DFT (LDA) predicts that 2H-carborundum (P63mc, no. 186) (starting prototype: wurtzite) has a cell volume per atom of 10.2 Å^3/atom. When it is measured, the volume is 10.34 Å³/atom (diffraction).
PET-OMat-S (machine-learned potential) gives europium digermanide (EuGe2) (P6/mmm, no. 191) ((0001) biaxial strain, ε = +2%) a cell volume per atom of 25.0 Å^3/atom.
DFT (LDA) predicts that TaNb3P4 (C2, no. 5) has a cell volume per atom of 15.3 Å^3/atom.
PET-OMAD-S (machine-learned potential) predicts that Ga6InAlN8 (P-42m, no. 111) ((001) biaxial strain, ε = -0.5%) has a cell volume per atom of 11.7 Å^3/atom.
SevenNet-l3i5 (machine-learned potential) gives LaAlY2O6 (P3m1) a cell volume per atom of 13.4 Å^3/atom.
DFT-PBE predicts that AlGaP2 (R3m) has a cell volume per atom of 20.9 Å^3/atom.
GFN1-xTB (tight binding) gives wurtzite gallium mononitride (P63mc, no. 186) a cell volume per atom of 13.0 Å^3/atom. As measured, it has a volume of 11.52 Å³/atom (diffraction).
DFT-PBE predicts that Co2Cu3Al (Fd-3m) has a cell volume per atom of 12.5 Å^3/atom.
DFT-PBEsol gives Ag2Cu3NiSn2 (Amm2, no. 38) a cell volume per atom of 15.1 Å^3/atom.
DFT-PBEsol predicts that SnSiO4 (Cmmm) (+1.2% biaxial strain in the (010) plane) has a cell volume per atom of 10.2 Å^3/atom.
DFT-PBEsol gives Sc4InN5 (R-3m) (-1.5% biaxial strain in the (0001) plane) a cell volume per atom of 11.2 Å^3/atom.
DFT-r2SCAN gives rutile CrO2 (P42/mnm) a cell volume per atom of 9.5 Å^3/atom. In the lab, it shows a volume of 9.50 Å³/atom (diffraction).
DFT-PBEsol predicts that L21 FeCo2In (uniaxial strain ε = -2% along [111]) has a cell volume per atom of 12.6 Å^3/atom. In experiments on unstrained FeCo2In (Fm-3m), the volume is 11.67 Å³/atom (diffraction).
PET-OMat-S (machine-learned potential) predicts that Zn2SeTe (P-4m2, no. 115) has a cell volume per atom of 26.5 Å^3/atom.
DFT-PBE predicts that Sr2TiN2Br2 (I4/mmm, no. 139) (P = 10 GPa) has a cell volume per atom of 17.8 Å^3/atom.
MACE-MPA-0+D3(BJ) (machine-learned potential) predicts that wurtzite aluminium arsenide has a cell volume per atom of 22.9 Å^3/atom. As measured, AlAs (F-43m) has a volume of 22.67 Å³/atom (diffraction).
PET-OMat-S (machine-learned potential) gives KZnAs (P63mc, no. 186) a cell volume per atom of 30.0 Å^3/atom. Experiment gives KZnAs (P63/mmc) a volume of 26.43 Å³/atom (diffraction).
MACE-MPA-0+D3(BJ) (machine-learned potential) predicts that hexagonal-diamond Ge (P63/mmc) (-0.8% biaxial strain in the (10-10) plane) has a cell volume per atom of 22.7 Å^3/atom. When unstrained Ge (Fd-3m) is measured, the volume is 22.64 Å³/atom (298 K, diffraction).
PET-OMat-S (machine-learned potential) predicts that Li2GeWO6 (R-3) (+3.6% biaxial strain in the (10-10) plane) has a cell volume per atom of 10.4 Å^3/atom.
PET-OMat-S (machine-learned potential) predicts that MnFe2PdB2 (Cmm2, no. 35) ((100) biaxial strain, ε = +2%) has a cell volume per atom of 10.1 Å^3/atom.
MACE-MPA-0 (machine-learned potential) predicts that In4GaP4As (Imm2, no. 44) has a cell volume per atom of 26.0 Å^3/atom.
DFT (LDA) predicts that AsSbSeTe2 (R3m, no. 160) has a cell volume per atom of 26.7 Å^3/atom.
EAM (force field) gives fcc aluminium a cell volume per atom of 16.4 Å^3/atom. In the lab, it shows a volume of 16.60 Å³/atom (diffraction).
DFT-PBE gives Pb2CGe (P-4m2, no. 115) a cell volume per atom of 25.8 Å^3/atom.
PET-OMat-S (machine-learned potential) predicts that GaVC2 (R3m, no. 160) has a cell volume per atom of 12.3 Å^3/atom.
DFT-PBE gives HfTaC2 (P4/mmm, no. 123) a cell volume per atom of 11.8 Å^3/atom.
PET-OMat-S (machine-learned potential) predicts that MgCo4S6 (R-3, no. 148) has a cell volume per atom of 14.1 Å^3/atom.
MACE-MPA-0 (machine-learned potential) gives SrIr2 (Fd-3m) a cell volume per atom of 19.4 Å^3/atom.
DFT-PBEsol predicts that Ni3Cu3Sn2 (R3m) has a cell volume per atom of 13.1 Å^3/atom.
DFT-PBEsol gives Pb2AlBiO6 (Fm-3m) (at 4 GPa) a cell volume per atom of 12.4 Å^3/atom.
DFT-PBE gives CoCuSn2 (P-6m2, no. 187) (uniaxial strain ε = -1% along [11-20]) a cell volume per atom of 18.1 Å^3/atom.
SevenNet-l3i5 (machine-learned potential) gives GaSn (Imm2, no. 44) ((001) biaxial strain, ε = -1%) (remark: doubtful: it relaxed to a cell whose proportions differ from the given one's by over 8%) a cell volume per atom of 23.5 Å^3/atom.